Computed values

| crystal | space group | case | functional | remark | result | observed |
|---|---|---|---|---|---|---|
| rock-salt indium(III) phosphide | - | - | PBEsol | - | V/N 20.3 Å³/atom | InP (F-43m): volume = 25.41 Å³/atom (diffraction) |
| Sc6NiRu2Ir3 | C2/m, #12 | [010] axis strained by +3%, remaining dimensions unchanged | r2SCAN | - | density of states N(E) averaged over approximately EF ± 0.4 eV 0.346 states/eV per atom; elastic strain energy 11.95 meV atom⁻¹; uniaxial tensile stress (negative in compression) 7.559 GPa | - |
| perovskite gadolinium scandate | - | uniaxial [001] strain of -1% | PBEsol | without LO-TO splitting | ω_max(Γ) 657 cm^-1 | unstrained GdScO3 (Pnma): highest zone-centre phonon = 669 cm⁻¹ (single crystal, polarized Raman scattering at room temperature) |
| ordered Sc0.5Al0.5N | P-4m2, #115 | under biaxial strain of +2% in the (001) plane | PET-OMat-S+D3(BJ) (machine-learned potential) | - | V/N 12.5 Å³/atom | - |
| ordered W0.5Mo0.5Pt2 | P4/mmm, #123 | [001] axis strained by +2.4%, remaining dimensions unchanged | EAM (force field) | without LO-TO splitting | ω_max(Γ) 171 cm^-1 | - |
| CdHgS2 | R3m | at 4.5 GPa | HISS | - | min. optical phonon freq. at Γ (imag. as negative) 21.17 cm^-1 | - |
| AlB4N5 | I-4m2, #119 | - | HSE06 | - | V/N 6.6 Å³/atom | - |
| MgPtGa3 | I4mm | - | PET-OMAD-S (machine-learned potential) | - | G_VRH 27.00 GPa; Young's modulus (Voigt–Reuss–Hill average) 72.95 GPa; elastic stiffness coefficient c11 94.33 GPa; elastic stiffness coefficient c12 80.20 GPa; elastic stiffness coefficient c13 50.01 GPa; elastic stiffness coefficient c33 200.8 GPa | - |
| RbO2Cl | C2/c, #15 | - | HSE06 | - | V/N 24.9 Å³/atom | - |
| Al2Si2S3O3 | P1, #1 | - | HISS | - | S-wave velocity of the polycrystalline material 4.648 km/s; Debye temperature derived from elastic moduli 635.6 K | - |
| GeCl3 | R-3 | - | r²SCAN+D3(BJ) | - | min. optical phonon freq. at Γ (imag. as negative) 35.56 cm^-1 | - |
| VMo3N4 | P-6m2 | +2.4% shear strain between [0001] and [1-100] | HISS | - | density of states N(E) averaged over approximately EF ± 0.2 eV 0.266 states/eV per atom | - |
| LaNiSb | F-43m, #216 | - | PET-OMat-S (machine-learned potential) | - | V/N 24.2 Å³/atom | - |
| AuSbAs2 | I-42d, #122 | - | PBEsol | - | density of states N(E) averaged over approximately EF ± 0.2 eV 0.235 states/eV per atom; G_VRH 16.67 GPa; Young's modulus (Voigt–Reuss–Hill average) 46.13 GPa; elastic stiffness coefficient c11 79.71 GPa; elastic stiffness coefficient c12 60.29 GPa; elastic stiffness coefficient c13 58.73 GPa | - |
| Ti2GaGe3 | Amm2, #38 | - | PBEsol | without LO-TO splitting | ω_max(Γ) 299 cm^-1 | - |
| SrGa2Se2Te2 | Cccm | - | PBEsol | doubtful | static εr 13.0 | - |
| NbIrCo | P63/mmc | +1.2% uniaxial strain along [11-20] | PBEsol | - | min. optical phonon freq. at Γ (imag. as negative) 99.79 cm^-1 | - |
| Ti2N2O | Cmc21, #36 | - | PBEsol | - | bulk modulus B0 104 GPa | - |
| HgAl2PbCl4 | C2/m, #12 | - | PBEsol | - | V/N 24.8 Å³/atom | - |
| YTiPt | P4/nmm, #129 | - | AM05 | - | formation energy per atom -0.79 eV atom⁻¹ | - |
| Zr2Pt2GaAl | P-6m2 | - | MACE-MPA-0 (machine-learned potential) | - | elastic stiffness coefficient c44 42.98 GPa; Poisson's ratio from the Hill-averaged bulk and shear moduli 0.339; aggregate compressional wave velocity VP 4.356 km/s; S-wave velocity of the polycrystalline material 2.150 km/s; Debye temperature derived from elastic moduli 276.4 K | - |
| Al4NPBi2 | Pm, #6 | - | PBEsol | - | formation energy per atom -0.20 eV atom⁻¹ | - |
| Li2ThGeSe4 | P2/m, #10 | using the Li2ThSnSe4 cell parameters | TASK | - | calculated VBM–CBM gap 2.35 eV | - |
| rock-salt indium monotelluride | - | +3% [001]/[110] shear strain | SevenNet-l3i5 (machine-learned potential) | - | elastic strain energy 1.070 meV atom⁻¹; τ 0.368 GPa | - |
| ScInN2 | R-3m | - | PBEsol | - | direction-averaged hole mass mh (harmonic mean) 0.403 m₀; G_VRH 121.1 GPa; Young's modulus (Voigt–Reuss–Hill average) 301.3 GPa; elastic stiffness coefficient c11 382.0 GPa; elastic stiffness coefficient c12 112.3 GPa | - |
| Ti3Zn2In | Cmmm | - | HSE06 | - | V/N 16.9 Å³/atom | - |
| zinc sulphide | P63mc, #186 | uniaxial [1-100] strain of +0.5% | HSE06 | - | calculated VBM–CBM gap 3.26 eV | unstrained ZnS (phase not stated): band gap = 3.6 eV (bulk) |
| Mg2CdZnSeS3 | Cm | - | PBEsol | - | static εr 8.2 | - |
| Gd3RbNa2S6 | C2/m, #12 | - | B1WC | - | maximum local spin moment 6.846 μB | - |
| Au2Ga2S3Se | C2, #5 | - | r²SCAN+rVV10 | - | direction-averaged hole mass mh (harmonic mean) 0.514 m₀ | - |
| NaLiZnS2 | P3m1, #156 | - | PBEsol | - | formation energy per atom -1.09 eV atom⁻¹ | - |
| Mg2Zn2S3Te | R3m, #160 | - | PBEsol | without LO-TO splitting | ω_max(Γ) 390 cm^-1 | - |